MnP-type cobalt monophosphide, nickel replacing cobalt, 1-in-16 replacement
functional: LAK
remark: doubtful: it includes the strain energy of another functional's geometry
substitutional energy: 0.13 eV

TaWSSe3 (P3m1), neutral O interstitial, 24-atom cell
functional: DFT (LDA)
remark: doubtful: the average over energy may be far from the value at the Fermi level itself, and can even change the other way
density of states within about 0.4 eV of the Fermi energy: 0.247 states/eV per atom

monoclinic Li$_{2}$GaAlO$_{4}$ (C2/m), cadmium replacing gallium, 1-in-4 replacement
functional: B3LYP
computed largest energy gap near the Fermi level: 5.056 eV
computed HOMO-LUMO energy gap ΔE$_{HL}$: 0.000 eV
net spin magnetic moment per cell: 1 Bohr magnetons
max. atomic spin moment m$_{s}$: 0.159 Bohr magnetons

monoclinic Li$_{3}$Al$_{2}$GaO$_{6}$ (C2/m), (010) slab, 8.5-Å-thick slab
functional: DFT-r2SCAN
CBM depth below vacuum: 2.18 eV

tetragonal ordered InP$_{0.5}$As$_{0.5}$ (P-4m2), neutral missing phosphorus atom, 32-site supercell, all Δμ = 0 relative to the elemental phases
functional: DFT-PBE
defect formation energy: 2.52 eV

InGaAlAs3 (P63mc), (10-10) surface, 10.6 Å film
functional: DFT-PBEsol
CBM depth below vacuum: 4.09 eV

tetragonal chalcocite (copper(I) sulfide), (001) slab, 7.8-Å-thick slab
functional: DFT-HSE06
computed smallest valence-to-conduction band gap at the same k-point: 2.437 eV
lab value: Cu2S (γ (chalcocite), P21/c): smallest direct gap = 1.83 eV (film, 300 K, transmission and reflection)

α-germanium selenide
functional: DFT-PBE
computed smallest valence-to-conduction band gap at the same k-point: 0.895 eV
lab value: smallest direct gap = 1.15 eV (single crystal, room-temperature absorption)

InAlN2 (Pmc21), (010) surface, 17.4 Å film
functional: DFT (LDA)
ionization energy: 5.43 eV

monoclinic Ta$_{2}$W$_{2}$Mo (Cm), (010) slab, 9.0-Å-thick slab
functional: DFT-r2SCAN
average nearest-neighbor distance ⟨d$_{NN}$⟩: 2.691 Å
film thickness (nucleus to nucleus): 6.841 Å
minimum nearest-neighbour distance: 2.650 Å

tetragonal ThCo$_{2}$Si$_{2}$ (I4/mmm), (100) slab, 8.0-Å-thick slab
functional: DFT-PBEsol
surface energy: 1.95 J m⁻²

orthorhombic PbSnO$_{2}$ (Pmma)
functional: r2SCAN+rVV10
mean atomic volume: 18.8 Å³/atom

rhombohedral BiSbTe$_{3}$ (R3m), sheet, N = 2 layers
functional: r2SCAN+D4
remark: doubtful
ionization energy: 4.95 eV

yttrium oxide (Y$_{2}$O$_{3}$), (100) film, ≈11 Å thick, O → Se substitution at the outermost O sites
functional: DFT-r2SCAN
computed band gap: 1.68 eV

monoclinic ordered Sn$_{0.5}$Ge$_{0.5}$S$_{2}$ (P2/m), sheet, thickness 1 layer
functional: DFT (LDA)
CBM depth below vacuum: 5.84 eV

monoclinic MgSnO$_{2}$ (P2$_{1}$/m)
functional: PBE+D3(BJ)
mean atomic volume: 16.4 Å³/atom

rhombohedral Sb2SSeTe (R3m, no. 160)
functional: MACE-MPA-0+D3(BJ) (machine-learned potential)
G$_{H}$: 16.51 GPa
E$_{Hill}$: 43.63 GPa
single-crystal elastic constant C11: 70.03 GPa
single-crystal elastic constant C12: 32.22 GPa
single-crystal elastic constant C13: 31.33 GPa
single-crystal elastic constant C33: 46.10 GPa

monoclinic Ag$_{3}$Cu$_{2}$Cl$_{5}$ (C2/m)
functional: DFT-PBE
ΔH$_{f}$: -0.54 eV atom⁻¹

orthorhombic Li$_{7}$Pb$_{2}$ (Cmmm), cadmium replacing lead (next to 13 Li and 1 Pb), 1-in-8 replacement
functional: DFT-r2SCAN
remark: doubtful
substitutional energy: 0.75 eV

cubic lithium sulfide
functional: PET-OMAD-S (machine-learned potential)
ΔH$_{f}$: -1.36 eV atom⁻¹
lab value: formation enthalpy = -441 kJ/mol (298 K)

Zn2NCl (R3m)
functional: PBE+D3(BJ)
remark: without LO-TO splitting
highest optical phonon frequency at Γ: 584 cm⁻¹

orthorhombic HfVB$_{4}$ (Immm)
functional: PET-OMAD-S (machine-learned potential)
ΔH$_{f}$: -0.86 eV atom⁻¹

orthorhombic InGa$_{2}$As$_{3}$ (Cmc2$_{1}$)
functional: DFT-PBE
remark: doubtful: the gap is so narrow that the bands may be crossed or inverted
computed smallest valence-to-conduction band gap at the same k-point: 0.058 eV

rhombohedral NaLiNb$_{2}$O$_{6}$ (R3)
functional: MACE-MPA-0 (machine-learned potential)
alloy formation enthalpy from the R-3 parent compounds NaNbO$_{3}$ and LiNbO$_{3}$: 6.894 meV atom⁻¹